DFT results

With DFT-HSE06, we obtain for Ca_Ag in AgAlS2 in P3m1 (dopant: Ca, 25%) a calculated largest gap near EF of 2.517 eV and a calculated HOMO-LUMO gap of 0.000 eV. As measured, undoped AgAlS2 (I-42d) has a band gap of 3.13 eV (single crystal, room-temperature gap). With DFT-r2SCAN, we obtain for Ti_i⁰ in MgZr2Ti in P4/mmm (cell size N_atoms = 36) a largest atomic shift in the host crystal of 0.528 Å. Calculations on the (10-10) surface of BaGdO3 in R-3c (7.1 Å film) with MACE-MPA-0 (machine-learned potential) yield a surface energy σ of 0.98 J/m². With DFT-r2SCAN, we obtain for YFe2SiP in I4mm a N(E) within ~0.4 eV of EF of 0.575 states/eV per atom. Calculations on the (1 0 0) face of MoNiSi in Pnma (8.9 Å thick layer) with DFT-HSE06 yield a calculated Eg of 0.00 eV. With SOGGA, we obtain for ordered Hf0.75Ti0.25As in P3m1 (remark: doubtful: it includes the strain energy of another functional's geometry) a formation enthalpy of -1.04 eV atom⁻¹. Calculations on a neutral Ga vacancy in Y2Ir3Ga in R-3m (24-atom cell, from the pure elements) with DFT-r2SCAN yield a defect formation enthalpy ΔHf of 3.03 eV. Calculations on Cs_i⁰ in CsPdO6I in P312 (cell size N_atoms = 27) with DFT-PBEsol yield a calculated largest gap near EF of 1.594 eV and a calculated HOMO-LUMO gap of 0.000 eV. Calculations on CdGa5Al5O16 in Cm with DFT-r2SCAN yield a length of lattice vector a of 10.09 Å, a lattice constant b of 5.836 Å and a c lattice constant of 9.855 Å. With BEEF-vdW, we obtain for Ir2CoNi in I-4m2 a N(E) within ~0.2 eV of EF of 1.238 states/eV per atom and an average band velocity magnitude at EF of 3.224 10⁵ m/s. Calculations on Cd_Mg in Mg2HfPd9 in P4/mmm (1 in every 4 substituted) with r2SCAN+SOC yield a N(E) within ~0.4 eV of EF of 0.744 states/eV per atom. With SevenNet-l3i5 (machine-learned potential), we obtain for the (1 1 0) face of W3RuIr2 in P4/mmm (7.8 Å thick layer) a surface energy σ of 2.56 J/m².